Calculations on monoclinic YPr$_{15}$I$_{16}$O$_{80}$ [#5] with r²SCAN yield a V/N of 14.8 Å³/atom.
Calculations on rhombohedral RhFe$_{12}$ [#148] with r²SCAN yield a V/N of 12.0 Å³/atom.
Calculations on CaSb4Te7 [P-3m1] with r2SCAN+rVV10 yield a V/N of 32.9 Å³/atom.
Calculations on MoSi2-type CuZr$_{2}$ with r²SCAN yield a V/N of 19.3 Å³/atom. Experiment gives it a volume of 19.33 Å³/atom (diffraction).
Calculations on monoclinic PdPrKO$_{3}$ [#12] with r²SCAN yield a V/N of 15.8 Å³/atom. Experimentally, it has a volume of 15.59 Å³/atom (294 K, diffraction).
Calculations on Sc2SeS2 [C2/m] with r²SCAN yield a V/N of 22.3 Å³/atom.
With r²SCAN, we obtain for monoclinic MoSn$_{3}$Hf$_{12}$O$_{32}$ [#5] a V/N of 12.2 Å³/atom.
With r2SCAN+rVV10, we obtain for orthorhombic Bi$_{2}$Tl$_{2}$Y$_{5}$ [#64] a V/N of 29.2 Å³/atom.
With HSE06, we obtain for monoclinic ZrSi$_{2}$O$_{6}$ [#15] a V/N of 13.3 Å³/atom.
With r²SCAN, we obtain for monoclinic HfZrO$_{4}$ (HZO) [#14] a V/N of 11.7 Å³/atom.
With r²SCAN, we obtain for rhombohedral Al$_{2}$BaSb$_{2}$O$_{7}$ [#155] a V/N of 17.2 Å³/atom.
Calculations on hexagonal Ni$_{12}$Hf$_{2}$P$_{7}$ [#174] with r²SCAN yield a V/N of 11.7 Å³/atom.
With r2SCAN+rVV10, we obtain for trigonal CrIn$_{2}$Te$_{4}$ [#164] a V/N of 32.9 Å³/atom.
With r2SCAN+rVV10, we obtain for rhombohedral Ir$_{3}$Se$_{8}$ [#148] a V/N of 19.5 Å³/atom.
With r2SCAN+rVV10, we obtain for cubic Hg$_{3}$CaTe$_{4}$ [#215] a V/N of 37.0 Å³/atom.
With r²SCAN, we obtain for tetragonal NaCsTe [#129] a V/N of 40.7 Å³/atom.
Calculations on tetragonal Zr$_{5}$N$_{4}$ [#87] (spin-unpolarized) with r²SCAN yield a V/N of 13.5 Å³/atom.
With r²SCAN, we obtain for monoclinic Ta$_{11}$BiLi$_{60}$O$_{60}$ [#12] a V/N of 9.8 Å³/atom.
With r²SCAN, we obtain for double perovskite BiLuSr$_{2}$O$_{6}$ (spin-unpolarized) a V/N of 14.5 Å³/atom.
With r²SCAN, we obtain for rhombohedral In$_{8}$Sc$_{7}$AuF$_{48}$ [#148] a V/N of 15.0 Å³/atom.
Calculations on chalcopyrite CuBS$_{2}$ with r²SCAN yield a V/N of 14.1 Å³/atom.
Calculations on orthorhombic Sn$_{3}$Ti$_{2}$ [#64] with r²SCAN yield a V/N of 21.0 Å³/atom.
Calculations on Ta2S [P4/nmm] with r2SCAN+rVV10 yield a V/N of 16.9 Å³/atom. When Ta2S (Pbcm) is measured, the volume is 17.35 Å³/atom (diffraction).
Calculations on orthorhombic AlCr$_{2}$B$_{2}$ [#65] with r²SCAN yield a V/N of 9.4 Å³/atom.
With r2SCAN+rVV10, we obtain for monoclinic NH$_{4}$BAsO$_{4}$F [#9] a V/N of 9.2 Å³/atom. As measured, it has a volume of 9.57 Å³/atom (293 K, diffraction).
With r2SCAN+rVV10, we obtain for monoclinic Nb$_{2}$TiZnO$_{8}$ [#15] a V/N of 10.9 Å³/atom.
With r2SCAN+rVV10, we obtain for Th6Mn23-type Fe$_{23}$Lu$_{6}$ [#225] a V/N of 14.5 Å³/atom.
With r²SCAN, we obtain for Pd2Au3 [Cmcm] a V/N of 16.5 Å³/atom.
With r²SCAN, we obtain for rock-salt lanthanum nitride a V/N of 18.7 Å³/atom. Experimentally, LaN (Fm-3m) has a volume of 18.62 Å³/atom (diffraction).
Calculations on orthorhombic ZnBaS$_{2}$ [#62] with r²SCAN yield a V/N of 24.9 Å³/atom.
Calculations on Sb4Te3Se3 [Cm] with rev-vdW-DF2 yield a V/N of 30.2 Å³/atom.
Calculations on Ga8Sn [I4/mmm] with PBEsol yield a V/N of 18.9 Å³/atom.